Q: What does AM05 give for Ni5PtSi3 (Amm2) (remark: doubtful: it relaxed to a cell whose proportions differ from the given one's by over 8%)?
A: The computed band-gap energy is 0.00 eV.

Q: What does GGA-PBE give for Ti4Ni4SiGe3 (P-43m)?
A: The computed band-gap energy is 0.71 eV.

Q: What does GGA-PBE give for corundum-type indium sulfide(10-11) (film 5.5 angstroms in thickness)?
A: The computed band-gap energy is 1.39 eV.
As measured, bulk In2S3 (I41/amd) has a band gap of 2.12 eV (powder, optical characterisation).

Q: What does GGA-PBE give for a Ga atom occupying a Ge lattice site in β-germanium nitride (1-in-12 replacement) (remark: doubtful: the moment doesn't fit the electron count, so bands are partly filled on this k-mesh)?
A: The net μ_spin per cell is 0.851 μB and the largest atomic spin magnetic moment is 0.177 μB.

Q: What does MACE-MPA-0 (machine-learned potential) give for a Pd atom occupying a Pt lattice site in PtZnSn2 (P-3m1) (1-in-9 replacement)?
A: The substitution energy E_sub is 0.26 eV.

Task: estimate the PBE+D3(BJ) result for a sheet of NbSe2 (niobium diselenide) (P63/mmc) (1-layer-thick film).
Answer: electronic density of states near the Fermi level (within about 0.2 eV) 0.888 states/eV per atom

Q: What does MACE-MPA-0 (machine-learned potential) give for FeRu (P4/mmm)?
A: The lowest optical-branch frequency at the BZ center (negative for an imaginary mode) is 148.1 cm⁻¹.

Task: estimate the GGA-PBEsol result for FeC2N2S2 (C2/m).
Answer: magnetic moment per atom 0.56 μB/atom

Q: What does DFT-LDA give for a neutral H interstitial in Co3NiSi8 (Cmmm) (pure-element reservoirs, 24-atom supercell)?
A: The defect formation energy is 0.70 eV.

Task: estimate the DFT-LDA result for SnSi2CGe2 (Imm2).
Answer: formation energy from the elements 0.39 eV/atom

Task: estimate the vdW-DF-C09 result for a neutral missing Si atom (site 5 of 5) in ordered Ge0.375Si0.625 (Pmm2) (32-atom supercell, Ge-rich conditions) (remark: doubtful: it includes the strain energy of another functional's geometry).
Answer: defect formation energy 3.00 eV

Q: What does PET-MAD-S 1.6+D3(BJ) (machine-learned potential) give for a sheet of ordered Mg0.5Zn0.5Cl2 (C2/m) (layer count 2)?
A: The cleavage energy Ecl is 0.24 J/m^2.